{"formula": "TaWMo3", "sg": "No. 8", "case": "biaxially strained by -2.4% in the (001) plane", "xc": "DFT-PBEsol", "density of states within about 0.2 eV of the Fermi energy [states/eV per atom]": 0.469, "elastic strain energy [meV per atom]": 24.00, "mean in-plane stress (negative in compression) [GPa]": -10.30}
{"formula": "Ca4ZnTe4S", "sg": "No. 71", "xc": "PET-MAD-S 1.6 (machine-learned potential)", "remark": "without LO-TO splitting", "top zone-centre optical mode [cm⁻¹]": 266}
{"formula": "Ni2Ru", "sg": "No. 10", "xc": "DFT-r2SCAN", "remark": "doubtful: it includes the strain energy of another functional's geometry", "enthalpy of formation [eV atom⁻¹]": 0.15}
{"formula": "Li9Mg2CdO3", "sg": "No. 164", "xc": "MACE-MPA-0 (machine-learned potential)", "remark": "without LO-TO splitting", "top zone-centre optical mode [cm⁻¹]": 459}
{"formula": "AgAu2CuIn2", "sg": "No. 156", "xc": "sX-LDA", "density of states within about 0.2 eV of the Fermi energy [states/eV per atom]": 0.203}
{"formula": "ScGa2AlN4", "sg": "No. 6", "case": "under an applied pressure of 2 GPa", "xc": "PET-OMAD-S+D3(BJ) (machine-learned potential)", "average volume per atom [A^3/atom]": 11.5}
{"formula": "ZrNbPd12Sb2", "sg": "No. 139", "xc": "PET-OMat-S (machine-learned potential)", "bulk modulus B [GPa]": 151}
{"formula": "LaTlS2", "sg": "R-3m", "xc": "DFT-PBEsol", "average volume per atom [A^3/atom]": 28.0}
{"formula": "tetragonal caesium lead triiodide", "xc": "DFT-HSE06", "computed VBM–CBM gap [eV]": 2.11}
{"formula": "MnS", "sg": "Fm-3m", "xc": "DFT-HSE06", "remark": "not the ground state", "magnetic moment [μ_B/atom]": 2.50}
{"formula": "CdAl4Sb4Se", "sg": "R3m", "xc": "SevenNet-0 (machine-learned potential)", "wavenumber of the lowest-lying optical phonon at the Brillouin zone centre (negative if imaginary) [cm⁻¹]": 28.68}
{"formula": "Be2Sn2P3Sb", "sg": "C2", "xc": "DFT-PBEsol", "bulk modulus B [GPa]": 70}
{"formula": "CuAgNiSn2", "sg": "No. 156", "xc": "MACE-MPA-0 (machine-learned potential)", "elastic tensor component C44 [GPa]": 27.72, "Poisson's ratio νH in the Hill approximation": 0.373, "longitudinal acoustic velocity (polycrystalline average) [km s⁻¹]": 3.638, "polycrystalline transverse sound velocity [km s⁻¹]": 1.635, "Debye characteristic temperature from elastic data [K]": 208.9}
{"formula": "Ta3CrAl2C2", "sg": "No. 156", "xc": "DFT-HSE06", "computed VBM–CBM gap [eV]": 0.00}
{"formula": "Ba2GaAgO4", "sg": "No. 123", "xc": "DFT-HSE06", "average volume per atom [A^3/atom]": 16.5}
{"formula": "TiMoSe4", "sg": "No. 8", "xc": "rVV10", "enthalpy of formation [eV atom⁻¹]": -0.72}
{"formula": "PbBi2HfO6", "sg": "R3", "xc": "DFT-r2SCAN", "average volume per atom [A^3/atom]": 15.7}
{"formula": "W5Mn3", "sg": "No. 139", "xc": "DFT-PBEsol", "remark": "doubtful", "enthalpy of formation [eV atom⁻¹]": 0.12}
{"formula": "thoreaulite (Ta2SnO6)", "case": "under an applied pressure of 10 GPa", "xc": "DFT-HSE06", "average volume per atom [A^3/atom]": 12.0, "measured": "Ta2SnO6 (Cc) at ambient pressure: volume 12.85 Å³/atom (diffraction)"}
{"formula": "HfPtSnS6", "sg": "No. 8", "xc": "HSE06+D3(BJ)", "remark": "doubtful: it includes the strain energy of another functional's geometry", "enthalpy of formation [eV atom⁻¹]": -0.96}
{"formula": "Ti4GaSn", "sg": "No. 187", "xc": "PET-MAD-S 1.6 (machine-learned potential)", "wavenumber of the lowest-lying optical phonon at the Brillouin zone centre (negative if imaginary) [cm⁻¹]": 77.75}
{"formula": "BaAg2Si", "sg": "No. 160", "case": "in the BaCu2Si lattice", "xc": "HISS", "density of states within about 0.2 eV of the Fermi energy [states/eV per atom]": 0.475, "average Fermi velocity [10⁵ m/s]": 5.455}
{"formula": "barium bismuth oxide (BaBiO3)", "sg": "No. 221", "case": "under an applied pressure of 16 GPa", "xc": "DFT-r2SCAN", "density of states within about 0.2 eV of the Fermi energy [states/eV per atom]": 0.135}
{"formula": "HfMoS2Te2", "sg": "No. 156", "xc": "rVV10", "enthalpy of formation [eV atom⁻¹]": -0.73}